DFT results

At the r2SCAN+D3(BJ) level, hexagonal O3 Pd1 Sr1 in P6322, #182 shows a formation energy of -1.6 eV per atom.

At the PET-OMAD-S (machine-learned potential) level, half-Heusler HfIrSb shows a formation energy of -0.9 eV per atom.

According to MACE-MPA-0 (machine-learned potential), Sb2AsSe in C2/m (remark: doubtful: it relaxed to a cell whose proportions differ from the given one's by over 8%) has a volume of 26 Å³ per atom.

According to r2SCAN+rVV10, tetragonal Pt2 Ta5 in I4/mmm, #139 has a volume of 17 Å³ per atom.

At the optB88-vdW level, tetragonal Al2 Co3 Cu1 in P4mm, #99 (biaxially strained by -3% in the (001) plane) shows a net magnetic moment of 0.4 μB per atom.

According to PET-OMAD-S (machine-learned potential), cubic C4 Hf1 V3 in Pm-3m, #221 has a longitudinal speed of sound in a polycrystal of 7.881 km/s, a transverse speed of sound in a polycrystal of 4.543 km/s and an elastic Debye temperature of 704.3 K.

At the BEEF-vdW level, cubic spinel ZnGa2O4 (+1.5% axial strain in the [110] direction) shows a volume of 11 Å³ per atom.

At the AFQMC level, trigonal Mg1 O6 Sb2 in P-31m, #162 shows a cohesive energy of 4.497 eV/atom.

At the r²SCAN level, rhombohedral Al3 Ni1 W2 in R-3m, #166 (-1.5% axial strain in the [0001] direction) shows a lowest optical phonon at the zone centre (negative if imaginary) of 120.8 cm⁻¹.

According to r²SCAN, hexagonal perovskite Ba5Ta4O15 (+1.6% axial strain in the [1-100] direction) has a volume of 14 Å³ per atom. Measurements on unstrained Ba5Ta4O15 (P-3m1) find a volume of 14.23 Å³/atom (diffraction).

At the HISS level, PbGe3Se2Te2 in Cm shows a volume of 28 Å³ per atom.

At the HSE06 level, ordered chalcopyrite ZnSnP2 shows a calculated band gap of 1.7 eV. When it is measured, the band gap is 1.66 eV (chalcopyrite, at Γ).

According to r²SCAN, rhombohedral Bi1 Mn2 O6 Y1 in R3, #146 (in the Mg2YBiO6 lattice) has a mean distance to the nearest neighbour of 2.048 Å and a mean distance from the Mn site to its 6 nearest neighbours of 2.029 Å.

At the PBEsol level, cubic Ir1 Ti1 Zn2 in F-43m, #216 shows a density of states within about 0.2 eV of the Fermi level of 0.773 states/eV per atom, a mean Fermi velocity of 3.185 10⁵ m/s, a shear modulus (Hill average) of 33.29 GPa, a Young's modulus (Hill average) of 94.00 GPa, an elastic constant C11 of 184.9 GPa and an elastic constant C12 of 174.1 GPa.

According to PBEsol, cubic As1 Cu3 S4 in P-43m, #215 (biaxially strained by +1% in the (111) plane) (remark: without LO-TO splitting) has a highest zone-center phonon frequency of 325 cm⁻¹.

At the PBEsol level, cubic Hf1 Mo4 Sc1 in F-43m, #216 (P = 5 GPa) shows a volume of 17 Å³ per atom.

According to PBEsol, tetragonal Ag1 I1 K2 O1 in P4/mmm, #123 has a volume of 26 Å³ per atom.

According to PBEsol, rhombohedral C3 Mo1 Ta1 W1 in R3, #146 has a density of states within about 0.2 eV of the Fermi level of 0.456 states/eV per atom, a shear modulus (Hill average) of 223.0 GPa, a Young's modulus (Hill average) of 554.7 GPa, an elastic constant C11 of 608.3 GPa, an elastic constant C12 of 238.7 GPa and an elastic constant C13 of 175.2 GPa.

At the AM05 level, SrFeOsO6 in P312 (remark: doubtful) shows a net magnetic moment of 0.0 μB per atom.

According to r²SCAN, trigonal Be1 Mg3 Se1 Te3 in P3m1, #156 (remark: without LO-TO splitting) has a highest zone-center phonon frequency of 453 cm⁻¹.

At the r²SCAN level, Sc2ZnGeN4 in I-4 (+1.6% biaxial strain in the (110) plane) shows a lowest optical phonon at the zone centre (negative if imaginary) of 172.3 cm⁻¹, a mean electronic relative permittivity of 6.101 and a long-wavelength refractive index (mean over directions) of 2.470.

According to AM05, L21 GdCu2In has a density of states within about 0.2 eV of the Fermi level of 0.382 states/eV per atom, a mean Fermi velocity of 6.094 10⁵ m/s, a spin polarisation near the Fermi level of -20.67 % and a largest spin moment on one atom of 6.943 μB.

According to optB86b-vdW, tetragonal Au1 Ca1 Cu2 Y2 in I4mm, #107 (remark: doubtful: it includes the strain energy of another functional's geometry) has a formation energy of -0.4 eV per atom.

According to SevenNet-0 (machine-learned potential), MgCd5Ir4Ag2 in I4/mmm (remark: doubtful: it relaxed to a cell whose proportions differ from the given one's by over 8%) has a volume of 18 Å³ per atom.